Simulation summary

* RuV2WO10 (space group Pmn21, orthorhombic), +2% biaxial strain in the (001) plane: PET-OMat-S (machine-learned potential) volume per atom 17.0 A^3/atom
* LiFeS2 (space group C2/m, monoclinic), +3% biaxial strain in the (001) plane: DFT (PBEsol) volume per atom 14.3 A^3/atom
* RbO4I (space group F-43m, cubic): MACE-MPA-0 (machine-learned potential) volume per atom 24.9 A^3/atom [measured: RbO4I (I41/a): volume = 19.04 Å³/atom (diffraction)]
* CdI2-type MgBr2: PBEsol+D3 volume per atom 25.8 A^3/atom
* zinc-blende SiGe (space group F-43m, cubic): GFN1-xTB (tight binding) volume per atom 23.1 A^3/atom
* In2GaN3 (space group Pm, monoclinic), +2.4% uniaxial strain along [010]: GFN1-xTB (tight binding) volume per atom 15.8 A^3/atom
* MoSi3C4 (space group P3m1, trigonal): DFT (PBE) volume per atom 11.1 A^3/atom
* TaAu7 (space group Im-3m, cubic): revPBE volume per atom 18.3 A^3/atom